Computed values

## La2ZnIrO6 [P21/c]
HSE12s results
computed band gap: 1.82 eV

## (101) tetragonal Ra₂TeH₂ surface [I4/mmm], 8.5 Å film
HSE results
computed band gap: 2.41 eV

## orthorhombic Ir₃Cr [Pmmn]
HSE results
computed band gap: 0.00 eV

## (100) orthorhombic AlCuCa surface [Pnma], 10.5 Å film
r²SCAN+D3(BJ)-ATM results
computed band gap: 0.00 eV

## CsTe [Pbam]
evGW0@PBEsol results
computed band gap: 2.43 eV

## tetragonal ordered Ta₁.₅Nb₁.₅In [I4mm]
HISS results
computed band gap: 0.00 eV

## cubic Ni₂As [Fm-3m]
PBEsol+DMFT results
computed band gap: 0.00 eV

## cubic PdPtCa₂ [Fm-3m]
HSE results
computed band gap: 0.00 eV

## monoclinic Ag₂GeS₃ [Cc]
EV93 results
computed band gap: 0.98 eV
expt.: Ag2GeS3 (Cmc21): band gap 1.98 eV (optical absorption edge)

## (101) tetragonal Mn₂BaGe₂ surface [I4/mmm], 7.7 Å film
HSE results
computed band gap: 0.00 eV

## (010) orthorhombic Ga₃NP₂ surface [Imm2], 5.5 Å film
DFT-LDA results
computed band gap: 0.48 eV

## (110) tetragonal ordered Hf₀.₂Zr₀.₈Zn surface [P4/mmm], 9.3 Å film
HSE results
computed band gap: 0.00 eV

## Pd4Ni5 [I4/mmm], (110) surface, 11.0 Å film
r²SCAN results
computed band gap: 0.00 eV

## monoclinic FeZrScGe₂ [C2/m]
HSE results
computed band gap: 0.00 eV

## (101) tetragonal InPd₂Pu₂ surface [P4/mbm], 5.2 Å film
GGA-PBEsol results
remark: not the ground state
computed band gap: 0.00 eV

## (11-20) rhombohedral NbHf₃N₄ surface [R-3m], 4.7 Å film
r²SCAN+rVV10 results
computed band gap: 0.00 eV

## monoclinic LiP [P2₁/c]
DFT-LDA results
computed band gap: 0.75 eV

## (100) orthorhombic Cd₃SSeTe surface [Imm2], 4.4 Å film
GGA-PBEsol results
computed band gap: 1.63 eV

## monoclinic Rh₄TiHf₃Si₄ [Pm]
GGA-PBEsol results
computed band gap: 0.00 eV

## tetragonal PbAgSeF [P4/nmm]
HSE results
computed band gap: 1.95 eV

## (100) tetragonal SnPd₇Ge₂ surface [I4/mmm], 4.0 Å film
HISS results
computed band gap: 0.00 eV

## (110) tetragonal Pt₂FeW surface [P4/mmm], 5.8 Å film
r²SCAN+rVV10 results
computed band gap: 0.00 eV

## AlZnZr₂, (010) slab, about 8 Å thick (on the ordered crystal's own axes), with Ga for the outermost Al
HSE results
computed band gap: 0.00 eV

## Y3PSe2, (10-10) film, about 14 Å thick ({211} on the underlying cubic axes), with La for the outermost Y
HSE results
computed band gap: 0.00 eV